Formula, Space group, Case, experimental value, Theory, Remark, Result
SiGe, P-6m2, -, "Si0.5Ge0.5 (diamond-type random alloy, Fd-3m): highest zone-centre phonon 490 cm⁻¹ (film, 300 K, Raman scattering)", PBE, without LO-TO splitting, maximum zone-center phonon frequency (no LO-TO splitting) 469 cm-1
NbO5P, Cc, -, -, r2SCANh, doubtful: the cell's symmetry or starting geometry may have kept it from a lower structure, theoretical electronic band gap 3.94 eV
Hf2N5Nb2Ti, Immm, under biaxial strain of +1.5% in the (010) plane, -, PBEsol, -, distance from titanium to the furthest atom in its first coordination sphere 2.187 angstrom; out-of-plane strain normal to (010) -0.508 %
Al2As3Ga, Cmcm, at 4 GPa, -, PBE, -, distance from gallium to the furthest atom in its first coordination sphere 2.474 angstrom; volumetric strain -5.872 %
Al2AsSb, P3m1, [0001] axis strained uniaxially by +2%, -, PBE, -, mean transverse strain ε_trans -0.360 %
F8GePb2Sn, P4mm, -, -, r2SCAN+rVV10, doubtful, electron effective mass 1.12 m0
HfO4Si, P-421m, -, "HfO4Si (hafnon (zircon structure), I41/amd): formation enthalpy -2050.6 kJ/mol (298 K, drop solution calorimetry)", r2SCAN, -, ΔEf -3.24 eV atom⁻¹
Cu2SSe, P3m1, -2% biaxial strain in the (100) plane, -, SevenNet-l3i5 (machine-learned potential), -, cell volume per atom 18.0 Å³/atom
GeO4Si, Imm2, -, -, r2SCAN, -, distance from oxygen to the furthest atom in its first coordination sphere 1.730 angstrom
MoSSe, P-3m1, "P-3m1 ordering, 25% unlike pairs", -, PET-OMAD-S+D3(BJ) (machine-learned potential), -, ΔEf -0.89 eV atom⁻¹
BiSb3Se3Te3, -, "sheet, +2% uniaxial strain in its plane, at right angles to a shortest lattice vector", -, r2SCAN, doubtful, valence band maximum below the vacuum level 5.65 eV
AgCrSe2, R3m, ↑↓↑↓ spin stacking of (10-11) planes, "AgCrSe2 (hexagonal delafossite-type, polar R3m): saturation moment per atom 0.7 μB (single crystal, in a saturating field, pulsed-field magnetization)", LDA, -, net magnetization 0.00 μ_B/atom
TaW7, Cmmm, -, -, PBEsol, -, B0 308 GPa
O5Ta2, Pmmn, -, O5Ta2 (phase not stated): band gap 3.9 eV, PBEsol, -, theoretical electronic band gap 2.13 eV
Ge2HfNbO8, P-4m2, at 4.5 GPa, -, PBE, -, unit-cell edge length a 3.466 angstrom; cell length c 10.59 angstrom; calculated density 7.111 g/cm^3; mean nearest-neighbor separation 1.948 angstrom; minimum distance from Hf to its nearest neighbors 1.990 angstrom; distance from hafnium to the furthest atom in its first coordination sphere 1.990 angstrom
Tm3MnRu, P63/m, -, -, PBE, -, unit-cell edge length a 7.630 angstrom; cell length c 4.810 angstrom
SSe2TeZn4, P3m1, -, -, LDA, -, lowest zone-center optical phonon frequency (negative if imaginary) 34.87 cm-1
Fe2PdZn, Pmm2, -, -, PBE, -, unit-cell edge length a 4.348 angstrom; b 4.997 angstrom; cell length c 8.581 angstrom
Mo3S6Se2Ti, -, free-standing 2D crystal, -, PBE, doubtful, valence band maximum below the vacuum level 5.77 eV
BaBiNaO6Sn, F-43m, -, -, PBE, -, cell volume per atom 14.8 Å³/atom
InN5Sc4, Immm, [001] axis strained uniaxially by +2.4%, -, PET-MAD-S 1.6 (machine-learned potential), -, cell volume per atom 11.7 Å³/atom
HfZr2VO8, C222, -, -, PBEsol, -, net magnetization 0.08 μ_B/atom
cubic Laves phase Be2Ta, -, at 9 GPa, -, r2SCAN, -, DOS within ~0.2 eV of EF 0.533 states/eV per atom
spinel Ge3N4, -, -, -, HSE06@PBE, -, theoretical electronic band gap 3.10 eV